Computed values

M08-SO gives RhAuRb2F6 in Fm-3m (on the lattice of Rb2AgRhF6) a calculated band gap of 6.09 eV.

PBEsol predicts that V2HfC2 in Imm2 has a calculated band gap of 0.00 eV.

CHGNet 0.3.0 (machine-learned potential) predicts that GaAl3As4 in R3m (-3% biaxial strain in the (0001) plane, other dimensions held) has an energy relative to the unstrained cell of 14.45 meV/atom and a mean in-plane stress, positive in tension of -3.446 GPa.

PBEsol gives CuAg in P21/m (+1.5% uniaxial strain along [001], other dimensions held) a density of states within about 0.2 eV of the Fermi level of 0.308 states/eV per atom, an energy relative to the unstrained cell of 1.731 meV/atom and a uniaxial stress, positive in tension of 2.803 GPa.

vdW-DF3-opt1 predicts that Au2Ca2STeF2 in P4mm (remark: without LO-TO splitting) has a highest zone-center phonon of 314 cm-1.

PET-OMat-S+D3(BJ) (machine-learned potential) gives R-Nb2O5 (+1.2% uniaxial strain along [001]) an energy relative to the unstrained cell of 1.102 meV/atom and a uniaxial stress, positive in tension of 2.004 GPa.

PBEsol predicts that TiVAs2 in Pmc21 has a formation energy of -0.72 eV/atom.

r2SCAN gives TlSeO2F in P21/m a hole mass (harmonic mean over directions) of 1.913 m_e.

HSE03 predicts that CoFePt2 in Imm2 has a magnetic moment of 1.58 μB/atom.

r2SCAN predicts that TaTiSTe3 in P3m1 (remark: doubtful: it includes the strain energy of another functional's geometry) has a formation energy of -0.77 eV/atom.

PBEsol+DMFT gives CoRhCaP2 in I-4m2 a largest lasting moment of a d shell in the paramagnet of 0.460 μB, a largest instantaneous moment of a d shell of 1.428 μB and a mass enhancement of the quasiparticles of 1.609.

PET-MAD-S 1.6+D3(BJ) (machine-learned potential) predicts that SiI3At in Pmn21 has a formation energy of -0.61 eV/atom.

HSE06+D3(BJ) gives C6H6BrN in P21/m (at 1.5 GPa) (remark: doubtful) an electron effective mass of 2.79 m_e.

PBEsol predicts that Pb2KRbP2 in P3m1 (on the lattice of RbKPb2As2) has a hole mass (harmonic mean over directions) of 0.502 m_e.

r2SCAN+rVV10 predicts that MoNb2Se4Te2 in P3m1 has a formation energy of -0.75 eV/atom.

r2SCAN-L predicts that BiZnBaSb in I4/mmm has a density of states within about 0.2 eV of the Fermi level of 0.194 states/eV per atom.

PBEsol gives SnGa2La5 in I4/mcm a lowest optical phonon at the zone centre (negative if imaginary) of -26.24 cm⁻¹.

GLLB-SC predicts that In2S3 in R-3c (+1% uniaxial strain along [11-20]) has a calculated band gap of 1.55 eV. Experimentally, unstrained In2S3 (I41/amd) has a band gap of 2.12 eV (powder, optical characterisation).

HSE06 gives HgZn2Co3Zr3 in Amm2 (-1.5% biaxial strain in the (001) plane) a density of states within about 0.4 eV of the Fermi level of 0.402 states/eV per atom, a spin polarisation near the Fermi level of 12.81 % and a largest spin moment on one atom of 1.788 μB.

HSE06+D3(BJ) gives PtTi2Se6 in C2/m (at 3 GPa) a density of states within about 0.2 eV of the Fermi level of 0.051 states/eV per atom.

DD-r2SCANH gives ordered Mg0.5Cd0.5Se in Amm2 (+1% biaxial strain in the (100) plane, other dimensions held) a calculated smallest direct gap of 2.859 eV and a median energy of the optical transitions of 7.149 eV.

r2SCAN gives Fe4CoPd2Ni in I4/mmm (-1.2% biaxial strain in the (001) plane) a calculated band gap of 0.00 eV.

SCAN+rVV10 gives MoTa4Zr in Amm2 (+3% biaxial strain in the (010) plane, other dimensions held) a density of states within about 0.2 eV of the Fermi level of 1.326 states/eV per atom.

r2SCAN+D3(BJ) predicts that PtNbS2TeSe in P1 (P1 order with 80% unlike pairs) has a volume of 21.8 Å³/atom.

r2SCAN predicts that La4Mg3Ge in P4/mmm (+1% biaxial strain in the (110) plane) has a lattice constant a of 4.001 Å, a lattice constant c of 15.27 Å, a density of 4.763 g/cm³, a mean distance to the nearest neighbour of 3.307 Å, a shortest distance from Mg to its first shell of neighbours of 3.417 Å and a longest distance from Mg to its first shell of neighbours of 4.001 Å.

SG4 gives In2HgCu2Se5 in Cm a volume of 25.0 Å³/atom.

r2SCAN predicts that Zn5Be2S7 in R3m (+1% biaxial strain in the (0001) plane) has an electron effective mass of 0.26 m_e.

PBEsol predicts that MoGd2O2 in I4/mmm (-1% uniaxial strain along [001]) has a volume of 18.9 Å³/atom.

HSE06+D3 gives C6HBr2N3O6 in C2 (at 1.5 GPa) a lattice constant a of 9.993 Å, a lattice constant b of 7.892 Å, a lattice constant c of 6.119 Å, a density of 2.602 g/cm³ and a mean distance to the nearest neighbour of 1.320 Å. Experimentally, C6HBr2N3O6 (C2) has a = 10.404, b = 8.095, c = 6.319 Å (296.2 K, X-ray diffraction, on the paper's own axes).

SCAN predicts that InBAs2 in R3m has a density of states within about 0.2 eV of the Fermi level of 0.056 states/eV per atom.

OFR2 predicts that Mg5CuNi2O8 in P4/mmm has a density of states within about 0.4 eV of the Fermi level of 0.117 states/eV per atom, a spin polarisation near the Fermi level of 31.96 % and a largest spin moment on one atom of 1.612 μB.

PET-OMAD-S (machine-learned potential) gives Bi4Hf5 in I4/m a volume of 25.5 Å³/atom.